First-principles data

## monoclinic NbMn7O12 (Cm)
PBE+U results
a-axis lattice constant: 11.21 Å
cell length b: 7.108 Å
c-axis lattice parameter: 7.838 Å
lattice angle β of the conventional cell: 133.6 degrees

## cubic Sr2CrReO6 (strontium chromium rhenium oxide) (Fm-3m), under biaxial strain of +2.4% in the (110) plane
GGA-PBEsol results
remark: doubtful
computed energy gap: 0.00 eV
lab value: Sr2CrReO6 (Fm-3m): band gap 0.21 eV (film, optical absorption and electrical transport)

## GaC2N (P2221)
GGA-PBEsol results
orientationally averaged effective hole mass (harmonic average): 0.397 mₑ

## trigonal FePt2 (P-3m1)
MS2 results
remark: doubtful: it includes the strain energy of another functional's geometry
E_f: -0.16 eV atom⁻¹

## HfSnS4, freestanding sheet, uniaxial Δa/a0 = +3%, with a the shortest lattice vector
DFT-LDA results
electron affinity (EA): 6.43 eV

## monoclinic Zn2SeTe (Pm), under biaxial strain of -2.25% in the (001) plane
r²SCAN results
distance from tellurium to the furthest atom in its first coordination sphere: 2.620 Å
perpendicular strain ε⊥ along the (001) normal: 1.336 %

## rhombohedral SrCaO2 (R-3m)
PW91 results
remark: without LO-TO splitting
highest-frequency Γ mode without LO–TO splitting: 438 cm-1

## VSnSe4, freestanding sheet, +2% uniaxial strain along the shortest lattice vector, other dimensions fixed
GGA-PBE results
work function Φ: 5.44 eV

## orthorhombic MgCoO2 (Pmmm)
GGA-PBE results
E_f: -1.68 eV atom⁻¹

## Ni (Fm-3m)
PBEsol+SOC results
computed energy gap: 0.00 eV
lab value: band gap 0 eV (a metal, no gap)

## tetragonal PbTiO3 (P4mm), +2.4% biaxial strain in the (100) plane, other dimensions held
GGA-PBE results
low-frequency dielectric constant: 31.4
lab value: unstrained PbTiO3 (P4mm): static permittivity 190 (ceramic, bulk)

## monoclinic ZrPtAs2Cl2 (P2/m), under an applied pressure of 1.5 GPa
r²SCAN+D3(BJ) results
a-axis lattice constant: 6.045 Å
cell length b: 3.868 Å
c-axis lattice parameter: 6.253 Å
density: 6.615 g/cm^3
mean nearest-neighbour distance: 2.472 Å
minimum distance from Cl to its nearest neighbors: 2.481 Å